Calculated properties

Crystal; Space group; System; Functional; Remark; Result; experimental value
Cu3Au-type NbIr₃; -; -; r2SCAN+rVV10; -; "density of states within about 0.2 eV of the Fermi level 0.348 states/eV per atom; mean Fermi velocity 6.439 10⁵ m/s"; -
MoRuNiAl; P4mm; fixed TaRuNiAl cell; PBEsol; -; "density of states within about 0.2 eV of the Fermi level 1.224 states/eV per atom; mean Fermi velocity 2.435 10⁵ m/s; Drude plasma energy (mean over directions) 4.418 eV; Drude plasma energy (in the basal plane) 4.712 eV; Drude plasma energy (along c) 3.759 eV; resistivity times mean free path, ρλ (mean over directions) 7.459 10⁻¹⁶ Ω m²"; -
YTiGe; P4/nmm; -; PBEsol; doubtful: the average over energy may be far from the value at the Fermi level itself, and can even change the other way; density of states within about 0.2 eV of the Fermi level 1.066 states/eV per atom; -
potassium (K); Im-3m; -1.6% biaxial strain parallel to (110); r2SCAN; -; "density of states within about 0.2 eV of the Fermi level 0.700 states/eV per atom; mean Fermi velocity 8.959 10⁵ m/s; Drude plasma energy (mean over directions) 4.269 eV; resistivity times mean free path, ρλ (mean over directions) 22.68 10⁻¹⁶ Ω m²; energy relative to the unstrained cell 0.699 meV/atom; mean in-plane stress, positive in tension -0.101 GPa"; unstrained K (Im-3m): plasma energy = 3.9 eV
hcp magnesium; -; -; LDA; -; "density of states within about 0.2 eV of the Fermi level 0.433 states/eV per atom; Drude plasma energy (mean over directions) 7.921 eV; Drude plasma energy (in the basal plane) 7.759 eV; Drude plasma energy (along c) 8.235 eV; resistivity times mean free path, ρλ (mean over directions) 9.160 10⁻¹⁶ Ω m²; resistivity times mean free path, ρλ (in the basal plane) 9.350 10⁻¹⁶ Ω m²"; -
Ru₃Al; Fm-3m; fixed Cu₃Al cell; PBEsol; -; "density of states within about 0.2 eV of the Fermi level 1.019 states/eV per atom; mean Fermi velocity 2.133 10⁵ m/s; largest spin moment on one atom 0.000 μB"; -
TaMo3; P4/mmm; on the lattice of WMo3; PBEsol; doubtful; density of states within about 0.2 eV of the Fermi level 0.509 states/eV per atom; -
rhombohedral Sb; R-3m; -1% biaxial strain in the (0001) plane; r2SCAN; doubtful: the k-mesh, or the interpolation on it, may be too coarse; density of states within about 0.2 eV of the Fermi level 0.083 states/eV per atom; -
TiTaW₂; P4/mmm; -; PBE; -; "density of states within about 0.2 eV of the Fermi level 1.238 states/eV per atom; mean Fermi velocity 4.887 10⁵ m/s; shear modulus (Hill average) 65.75 GPa; Young's modulus (Hill average) 179.2 GPa; elastic constant C11 308.7 GPa; elastic constant C12 165.9 GPa"; -
TaNb2CN2; P3m1; -; r2SCAN; -; "density of states within about 0.2 eV of the Fermi level 0.387 states/eV per atom; Drude plasma energy (mean over directions) 3.826 eV; Drude plasma energy (in the basal plane) 4.527 eV; Drude plasma energy (along c) 1.712 eV; resistivity times mean free path, ρλ (mean over directions) 14.95 10⁻¹⁶ Ω m²; resistivity times mean free path, ρλ (in the basal plane) 10.88 10⁻¹⁶ Ω m²"; -
Heusler LuPd₂In; -; -; LDA; -; "density of states within about 0.2 eV of the Fermi level 0.448 states/eV per atom; mean Fermi velocity 7.284 10⁵ m/s"; -
AlAg; P3m1; -; r2SCAN; -; "density of states within about 0.2 eV of the Fermi level 0.247 states/eV per atom; mean Fermi velocity 8.398 10⁵ m/s; Drude plasma energy (mean over directions) 6.625 eV; Drude plasma energy (in the basal plane) 6.811 eV; Drude plasma energy (along c) 6.237 eV; resistivity times mean free path, ρλ (mean over directions) 12.29 10⁻¹⁶ Ω m²"; -
TiZn₃; Fm-3m; -; PBE; -; "density of states within about 0.2 eV of the Fermi level 0.470 states/eV per atom; mean Fermi velocity 3.575 10⁵ m/s"; -
WRuSi; F-43m; -; LDA; -; "density of states within about 0.2 eV of the Fermi level 0.136 states/eV per atom; shear modulus (Hill average) 87.44 GPa; Young's modulus (Hill average) 235.2 GPa; elastic constant C11 335.2 GPa; elastic constant C12 211.1 GPa; elastic constant C44 110.1 GPa"; -
MoTiGe₂Si₂; F222; -; PBEsol; -; "density of states within about 0.2 eV of the Fermi level 0.476 states/eV per atom; Drude plasma energy (mean over directions) 3.519 eV; resistivity times mean free path, ρλ (mean over directions) 16.44 10⁻¹⁶ Ω m²"; -
yttrium diboride (YB₂); P6/mmm; fixed ScB₂ cell; PBEsol; -; "density of states within about 0.2 eV of the Fermi level 0.407 states/eV per atom; mean Fermi velocity 5.401 10⁵ m/s; Drude plasma energy (mean over directions) 5.982 eV; Drude plasma energy (in the basal plane) 6.188 eV; Drude plasma energy (along c) 5.549 eV; resistivity times mean free path, ρλ (mean over directions) 8.300 10⁻¹⁶ Ω m²"; -
HfTaNb2N4; P4mm; -; PBEsol; -; "density of states within about 0.2 eV of the Fermi level 0.391 states/eV per atom; shear modulus (Hill average) 141.0 GPa; Young's modulus (Hill average) 368.9 GPa; elastic constant C11 515.3 GPa; elastic constant C12 289.1 GPa; elastic constant C13 186.0 GPa"; -
Pb₂Si; Fm-3m; -; PBEsol+SOC; -; "density of states within about 0.2 eV of the Fermi level 0.441 states/eV per atom; mean Fermi velocity 7.151 10⁵ m/s"; -
L12 Pt₃Sc; -; -; PBEsol; -; "density of states within about 0.2 eV of the Fermi level 0.674 states/eV per atom; mean Fermi velocity 3.917 10⁵ m/s; shear modulus (Hill average) 108.9 GPa; Young's modulus (Hill average) 281.8 GPa; elastic constant C11 334.2 GPa; elastic constant C12 174.5 GPa"; -
AlB2-type TaB2; P6/mmm; -1% biaxial strain in the (11-20) plane; WC; -; "density of states within about 0.2 eV of the Fermi level 0.312 states/eV per atom; mean Fermi velocity 9.076 10⁵ m/s"; -
W₂BSi; P-6m2; fixed W₂CSi cell; WC; -; "density of states within about 0.2 eV of the Fermi level 0.678 states/eV per atom; mean Fermi velocity 3.655 10⁵ m/s"; -
Hf2ZrC2N; P-3m1; -; PBEsol; -; "density of states within about 0.2 eV of the Fermi level 0.166 states/eV per atom; shear modulus (Hill average) 192.4 GPa; Young's modulus (Hill average) 460.5 GPa; elastic constant C11 507.4 GPa; elastic constant C12 124.6 GPa; elastic constant C13 131.2 GPa"; -
Li₂AuSn; F-43m; -; PBEsol; -; "density of states within about 0.2 eV of the Fermi level 0.247 states/eV per atom; mean Fermi velocity 10.71 10⁵ m/s; shear modulus (Hill average) 28.41 GPa; Young's modulus (Hill average) 74.53 GPa; elastic constant C11 80.37 GPa; elastic constant C12 58.74 GPa"; -
BePd; Pm-3m; fixed BeNi cell; PBEsol; -; "density of states within about 0.2 eV of the Fermi level 0.269 states/eV per atom; mean Fermi velocity 7.080 10⁵ m/s"; -
SrPd₂Si₂; I4/mmm; -; PBEsol; -; "density of states within about 0.2 eV of the Fermi level 0.561 states/eV per atom; shear modulus (Hill average) 47.36 GPa; Young's modulus (Hill average) 123.1 GPa; elastic constant C11 167.1 GPa; elastic constant C12 58.99 GPa; elastic constant C13 79.74 GPa"; -
HfWSi; P3m1; -; r2SCAN; -; "density of states within about 0.2 eV of the Fermi level 0.428 states/eV per atom; mean Fermi velocity 3.430 10⁵ m/s; shear modulus (Hill average) 33.57 GPa; Young's modulus (Hill average) 94.18 GPa; elastic constant C11 205.8 GPa; elastic constant C12 119.2 GPa"; -
PtAg; P4/mmm; -; LDA; -; "density of states within about 0.2 eV of the Fermi level 0.674 states/eV per atom; mean Fermi velocity 5.510 10⁵ m/s; Drude plasma energy (mean over directions) 7.051 eV; Drude plasma energy (in the basal plane) 7.745 eV; Drude plasma energy (along c) 5.401 eV; resistivity times mean free path, ρλ (mean over directions) 8.014 10⁻¹⁶ Ω m²"; -
TaNb; Pm-3m; -; PW91; -; "density of states within about 0.2 eV of the Fermi level 1.521 states/eV per atom; mean Fermi velocity 5.204 10⁵ m/s; shear modulus (Hill average) 46.18 GPa; Young's modulus (Hill average) 127.9 GPa; elastic constant C11 256.7 GPa; elastic constant C12 149.1 GPa"; -
bcc molybdenum; -; under +1.5% shear between [110] and [001]; r2SCAN; -; "density of states within about 0.2 eV of the Fermi level 0.562 states/eV per atom; mean Fermi velocity 8.415 10⁵ m/s; Drude plasma energy (mean over directions) 8.719 eV; resistivity times mean free path, ρλ (mean over directions) 6.170 10⁻¹⁶ Ω m²; energy relative to the unstrained cell 1.235 meV/atom; shear stress 1.572 GPa"; "Mo (Im-3m): product of resistivity and mean free path = 7.7 10⁻¹⁶ Ω m² (film, 295 K, by Fuchs' model, Fuchs-Sondheimer fit of resistivity against thickness); unstrained Mo (Im-3m): plasma energy = 7.5 eV"
C16 Al₂Cu; -; external pressure of 6 GPa; LDA; -; density of states within about 0.2 eV of the Fermi level 0.317 states/eV per atom; -
hexagonal NiSe; P63/mmc; -; PW91; -; density of states within about 0.2 eV of the Fermi level 0.613 states/eV per atom; -
TiNb₂CN₂; I4/mmm; -; PBEsol; -; "density of states within about 0.2 eV of the Fermi level 0.379 states/eV per atom; shear modulus (Hill average) 165.6 GPa; Young's modulus (Hill average) 418.5 GPa; elastic constant C11 541.2 GPa; elastic constant C12 292.8 GPa; elastic constant C13 124.5 GPa"; -